stannite Cu₂CdSnS₄ | GGA-PBEsol | T_m 914.6 K [experiment: melting point 926 °C (incongruent)]
B2 IrAl (Pm-3m) | r²SCAN | T_m 2650 K | ν (Hill average) 0.310 | polycrystalline P-wave velocity 5.437 km s⁻¹ | polycrystalline transverse sound velocity 2.851 km s⁻¹ | Θ_D (elastic) 399.5 K [experiment: melting point 2393 K (phase-diagram study by thermal analysis)]
ellisite (Tl₃AsS₃), at 4 GPa | r²SCAN | T_m 906.5 K [experiment: Tl3AsS3 (R3m): melting point 295 °C, or 568 K (incongruent, decomposes on fusion, freezing-point curves)]
B1 BaSe | r²SCAN | T_m 2263 K [experiment: melting point 2053 K]
B2 CsI | r²SCAN | T_m 695.5 K [experiment: melting point 907 K]
Cu2O (Pn-3m), at 6 GPa | GGA-PBEsol | T_m 917.0 K [experiment: Cu2O (cuprite, Pn-3m) at ambient pressure: melting point 1235 °C]
rock-salt CaS (Fm3̄m, no. 225) | GGA-PBEsol | T_m 2484 K [experiment: melting point 2525 °C (cubic)]
rock-salt RbI | r²SCAN | T_m 810.5 K [experiment: melting point 920 K (evaluated literature value)]
Mg2Pb (Fm-3m) | r²SCAN | T_m 884.1 K [experiment: melting point 823 K (by thermal analysis)]
PbFCl-type PbFI | r²SCAN | T_m 637.1 K [experiment: melting point 705 K (incongruent)]
wurtzite HgS | r²SCAN | T_m 801.8 K [experiment: HgS (phase not stated): melting point 850 °C]
LiF (Fm3̄m, no. 225), at 10 GPa | r²SCAN | T_m 1886 K [experiment: LiF (Fm-3m) at ambient pressure: melting point 850 °C, or 1123 K (approximate value)]
altaite (PbTe) | GGA-PBEsol | T_m 1141 K [experiment: melting point 1197 K (CRC Handbook value)]
rock-salt RbCl (Fm3̄m, no. 225) | r²SCAN | T_m 907.8 K [experiment: melting point 988.15 K]
CsCl-type CsBr (Pm-3m), at 1 GPa | r²SCAN | T_m 1187 K [experiment: CsBr (Pm-3m) at ambient pressure: melting point 636 °C (approximate)]
chalcopyrite ZnSiP₂ | GGA-PBEsol | T_m 1347 K [experiment: melting point 1640 K]